DFT results

Task: estimate the non-SCC DFTB (tight binding) result for alpha-quartz silica ((0001) in-plane biaxial strain of -0.8%).
Answer: volume 12.1 Å³ per atom
Experimentally, unstrained SiO2 (P3221) has a volume of 13.03 Å³/atom (diffraction).

Task: estimate the MACE-MPA-0+D3(BJ) (machine-learned potential) result for cubic titanium dioxide in Fm-3m (at a pressure of 6 GPa).
Answer: volume 9.0 Å³ per atom
As measured, TiO2 (P42/mnm) at ambient pressure has a volume of 10.41 Å³/atom (diffraction).

Task: estimate the DFT (LDA) result for Hf2CN in R-3m.
Answer: volume 11.6 Å³ per atom

Q: What does AM05 give for SiGe7 in P-43m ((110) in-plane biaxial strain of +2%)?
A: The volume is 23.7 Å³ per atom.

Q: What does GFN1-xTB (tight binding) give for SnSi5C6 in P3m1 (uniaxial strain ∥ [0001]: +3%)?
A: The volume is 11.8 Å³ per atom.

Task: estimate the MACE-MPA-0+D3(BJ) (machine-learned potential) result for ZrSiO4 (zirconium silicate) in I41md.
Answer: volume 10.5 Å³ per atom
In the lab, ZrSiO4 (I41/amd) shows a volume of 10.90 Å³/atom (diffraction).

Q: What does DFT-PBEsol give for ScHf2Zr in Pmm2?
A: The volume is 22.0 Å³ per atom.

Q: What does PW91 give for SrPb2Si2 in P-3m1?
A: The volume is 29.7 Å³ per atom.

Task: estimate the DFT-PBEsol result for La2Pt2GaAs in Imm2.
Answer: volume 22.3 Å³ per atom

Task: estimate the DFT-PBE result for Al8P2As3Sb3 in P3m1.
Answer: volume 25.2 Å³ per atom

Q: What does PBE+U give for GdAuIn4 in Cmcm?
A: The volume is 25.0 Å³ per atom.

Q: What does SevenNet-l3i5 (machine-learned potential) give for Hf2ZrNbO8 in Amm2?
A: The volume is 11.4 Å³ per atom.

Task: estimate the PET-OMat-S (machine-learned potential) result for LuCoNiO4 in R3m.
Answer: volume 12.0 Å³ per atom

Task: estimate the rev-vdW-DF2 result for WAg in Pm-3m (at a pressure of 2 GPa).
Answer: volume 16.4 Å³ per atom

Task: estimate the DFT-r2SCAN result for rock salt hafnium carbide.
Answer: volume 12.4 Å³ per atom

Q: What does DFT-PBEsol give for MgCd3ZnTe5 in Cm?
A: The volume is 32.8 Å³ per atom.